Simulation summary

When almandine garnet Fe3Al2Si3O12 is calculated with HSE06, on the structure from r²SCAN+U, the optical permittivity ε_opt is 3.31.
We ran r2SCAN on Ag2 Be1 S4 Si1 in I-4, tetragonal and found that its optical permittivity ε_opt is 5.90.
We ran r²SCANh on H1 O5 P1 Sn1 in P-1, triclinic and found that its optical permittivity ε_opt is 2.73, its frequency of the softest optical mode at the Brillouin-zone center is 70 1/cm and its max. Gamma-point phonon frequency (incl. LO/TO splitting) is 3567 1/cm.
We ran HSE06, on the structure from r²SCAN+U on O6 Sc3 V1 in R-3, rhombohedral and found that its optical permittivity ε_opt is 4.14.
We ran HSE06 on perovskite calcium titanium oxide in Pnma, orthorhombic and found that its optical permittivity ε_opt is 5.03, its frequency of the softest optical mode at the Brillouin-zone center is -61 1/cm and its max. Gamma-point phonon frequency (incl. LO/TO splitting) is 834 1/cm. In experiments on CaTiO3 (Pnma), the electronic permittivity is 5.7 (single crystal, infrared reflectivity fit).
We ran HSE06 on bismuth orthoborate (BiBO3) in P21/c, monoclinic and found that its optical permittivity ε_opt is 3.87, its frequency of the softest optical mode at the Brillouin-zone center is 54 1/cm, its max. Gamma-point phonon frequency (incl. LO/TO splitting) is 1377 1/cm and its mean wavenumber of the polar vibrational modes is 138 1/cm.
When Br2 La2 Pb1 in P-3m1, trigonal is calculated with HSEsol, the optical permittivity ε_opt is 11.10, the wavenumber of the softest optical phonon is 66 1/cm and the frequency of the highest phonon mode is 154.1 1/cm.
When orthorhombic Bi2MoO6 is calculated with r²SCANh, the optical permittivity ε_opt is 5.48, the frequency of the softest optical mode at the Brillouin-zone center is 37 1/cm and the max. Gamma-point phonon frequency (incl. LO/TO splitting) is 973 1/cm.
We ran r²SCANh on Al1 Ca1 Li1 N2 in P21/c, monoclinic and found that its optical permittivity ε_opt is 4.60, its frequency of the softest optical mode at the Brillouin-zone center is 138 1/cm and its max. Gamma-point phonon frequency (incl. LO/TO splitting) is 787 1/cm.
We ran r²SCANh on O6 Sb1 Ta1 Ti1 in Cc, monoclinic and found that its optical permittivity ε_opt is 5.26, its frequency of the softest optical mode at the Brillouin-zone center is 68 1/cm and its max. Gamma-point phonon frequency (incl. LO/TO splitting) is 927 1/cm.
When Mg2 P1 Sb3 Si2 in C2, monoclinic is calculated with r²SCANh, the optical permittivity ε_opt is 9.78, the frequency of the softest optical mode at the Brillouin-zone center is 65 1/cm and the max. Gamma-point phonon frequency (incl. LO/TO splitting) is 453 1/cm.
When CaGa2O4 in P21/c is calculated with r²SCANh, the optical permittivity ε_opt is 3.12, the frequency of the softest optical mode at the Brillouin-zone center is 56 1/cm and the max. Gamma-point phonon frequency (incl. LO/TO splitting) is 802 1/cm.
When Hf3 O8 Sn1 in P2, monoclinic is calculated with HSE06, the optical permittivity ε_opt is 4.07, the frequency of the softest optical mode at the Brillouin-zone center is 111 1/cm and the max. Gamma-point phonon frequency (incl. LO/TO splitting) is 779 1/cm.
When alpha-vanadia in Pmmn, orthorhombic is calculated with r²SCAN+U, the optical permittivity ε_opt is 4.93, the wavenumber of the softest optical phonon is 66 1/cm, the max. Gamma-point phonon frequency (incl. LO/TO splitting) is 1110 1/cm, the largest principal refractive index is 2.41 and the largest principal Born effective charge of V is 6.60 e. When it is measured, the electronic permittivity is 4.
We ran r²SCANh on Al1 Cu1 Se4 Zn2 in I-42m, tetragonal and found that its optical permittivity ε_opt is 6.24, its frequency of the softest optical mode at the Brillouin-zone center is 69 1/cm and its max. Gamma-point phonon frequency (incl. LO/TO splitting) is 377 1/cm.
We ran r2SCAN on HfSnO4 in Cmmm and found that its optical permittivity ε_opt is 4.18, its wavenumber of the softest optical phonon is 121 1/cm and its max. Gamma-point phonon frequency (incl. LO/TO splitting) is 778 1/cm.
We ran HSE06, on the structure from r²SCAN+U on Ho3 O7 W1 in C2221, orthorhombic and found that its optical permittivity ε_opt is 4.22.
We ran r²SCANh on BeCdGe2P4 in I-4 and found that its optical permittivity ε_opt is 9.67, its frequency of the softest optical mode at the Brillouin-zone center is 98 1/cm and its max. Gamma-point phonon frequency (incl. LO/TO splitting) is 535 1/cm.
We ran r²SCANh on Be2 Mg1 N2 in P-3m1, trigonal and found that its optical permittivity ε_opt is 4.28, its frequency of the softest optical mode at the Brillouin-zone center is 333 1/cm and its max. Gamma-point phonon frequency (incl. LO/TO splitting) is 995 1/cm.
When K1 O7 V3 in C2/m, monoclinic is calculated with HSE06, on the structure from r²SCAN, the optical permittivity ε_opt is 4.86.
We ran HSE06, on the structure from r²SCAN+U on Cu2 Ni1 O5 Si1 in C2/m, monoclinic and found that its optical permittivity ε_opt is 3.63.
We ran r2SCAN on α-gallium germanium telluride and found that its optical permittivity ε_opt is 10.40.
When Ca2Ta2O7 in Fd-3m is calculated with HSE06, the optical permittivity ε_opt is 4.12, the frequency of the softest optical mode at the Brillouin-zone center is 55 1/cm and the max. Gamma-point phonon frequency (incl. LO/TO splitting) is 921 1/cm.
We ran r²SCANh on LaSiBO5 stillwellite in P31, trigonal and found that its optical permittivity ε_opt is 3.17, its frequency of the softest optical mode at the Brillouin-zone center is 80 1/cm and its max. Gamma-point phonon frequency (incl. LO/TO splitting) is 1161 1/cm.
We ran HSE06, on the structure from r²SCAN+U on Li4 Mn1 Ni3 O16 P4 in Pm, monoclinic and found that its optical permittivity ε_opt is 2.94.
When B2 Ba1 O6 Sn1 in R-3, rhombohedral is calculated with r²SCANh, the optical permittivity ε_opt is 2.95, the frequency of the softest optical mode at the Brillouin-zone center is 96 1/cm and the max. Gamma-point phonon frequency (incl. LO/TO splitting) is 1404 1/cm.
When Ca3 O4 Sr1 in Pm-3m, cubic is calculated with r2SCAN, the optical permittivity ε_opt is 3.53, the frequency of the softest optical mode at the Brillouin-zone center is 153 1/cm and the max. Gamma-point phonon frequency (incl. LO/TO splitting) is 545 1/cm.
We ran r²SCANh on pyrochlore lutetium stannate and found that its optical permittivity ε_opt is 3.88, its frequency of the softest optical mode at the Brillouin-zone center is 53 1/cm and its max. Gamma-point phonon frequency (incl. LO/TO splitting) is 781 1/cm.
When Al2 B2 Ba1 O7 in R32, rhombohedral is calculated with r²SCAN0, the optical permittivity ε_opt is 2.30, the frequency of the softest optical mode at the Brillouin-zone center is 44 1/cm and the max. Gamma-point phonon frequency (incl. LO/TO splitting) is 1449 1/cm. When it is measured, the electronic permittivity is 2.46 (in the basal plane, square of the refractive index at the longest measured wavelength).
We ran HSE06, on the structure from r²SCAN+U on copper(II) gallate (CuGa2O4) in I41/amd, tetragonal and found that its optical permittivity ε_opt is 4.16.
We ran HSE06 on gamma-magnesium orthogermanate and found that its optical permittivity ε_opt is 3.09, its frequency of the softest optical mode at the Brillouin-zone center is 211 1/cm and its max. Gamma-point phonon frequency (incl. LO/TO splitting) is 814 1/cm.
When Mg2HgSe3 in Cc is calculated with HSEsol, the optical permittivity ε_opt is 5.44, the frequency of the softest optical mode at the Brillouin-zone center is 31 1/cm and the max. Gamma-point phonon frequency (incl. LO/TO splitting) is 325 1/cm.